PET-MAD-S 1.6 (machine-learned potential) run on Rh2PtIn in I4/mmm finished: Voigt–Reuss–Hill shear modulus = 70.74 GPa, Young's modulus E in the Hill approximation = 190.2 GPa, elastic stiffness constant C11 = 275.9 GPa, elastic stiffness constant C12 = 149.7 GPa, elastic stiffness constant C13 = 179.8 GPa, elastic stiffness constant C33 = 260.6 GPa
MACE-MPA-0 (machine-learned potential) run on ordered Ge₀.₃Si₀.₇ in #160, +0.75% biaxial strain in the (0001) plane finished: energy difference ΔE with respect to the unstrained lattice = 1.343 meV/atom, average of the two in-plane principal stresses (tension taken as positive) = 1.335 GPa
r2SCAN run on C₂HfNbTa in #44, +2% biaxial strain in the (001) plane finished: electronic density of states near the Fermi level (within about 0.2 eV) = 0.316 states/eV per atom, energy difference ΔE with respect to the unstrained lattice = 17.54 meV/atom, average of the two in-plane principal stresses (tension taken as positive) = 9.791 GPa
rSCAN run on SSeZr in #156 finished: theoretical VBM–CBM gap = 0.55 eV; vs measured: SSeZr (alloy, P-3m1): band gap = 1.32 eV (optical absorption)
r2SCAN run on BeCu2BrCl3 in Cm, -1.6% biaxial strain in the (010) plane finished: lowest ω_opt(Γ) (< 0 if imaginary) = 51.68 cm⁻¹
r2SCAN run on GeIrTa in #216, on the lattice of TaIrSi finished: theoretical lowest direct bandgap = 1.999 eV
PET-MAD-S 1.6 (machine-learned potential) run on KNa₂SSbSe₃ in #8 finished: Voigt–Reuss–Hill shear modulus = 11.07 GPa, Young's modulus E in the Hill approximation = 26.62 GPa, Poisson's ratio νH in the Hill approximation = 0.203, speed of sound (longitudinal, polycrystalline) = 2.898 km/s, transverse acoustic velocity vT in polycrystalline form = 1.770 km/s, Debye characteristic temperature from elastic data = 191.7 K
r2SCAN run on MgBeGe2As4 in I-4 finished: compression modulus = 67 GPa
HSE06 run on AuCaZn₂ in #160 finished: lowest ω_opt(Γ) (< 0 if imaginary) = 49.44 cm⁻¹
HSE06+D3 run on Ba2Al2Se5 in P-3m1 finished: lowest ω_opt(Γ) (< 0 if imaginary) = 48.14 cm⁻¹
r2SCAN run on Ag₃AuInLa in #160 finished: Γ-point frequency of the computational cell's topmost phonon branch = 209.9 cm⁻¹
AM05 run on Rb2CaZnF6 in Fm-3m finished: direction-averaged optical dielectric constant = 2.305, directionally averaged long-wavelength refractive index = 1.518, ne − no = 0.000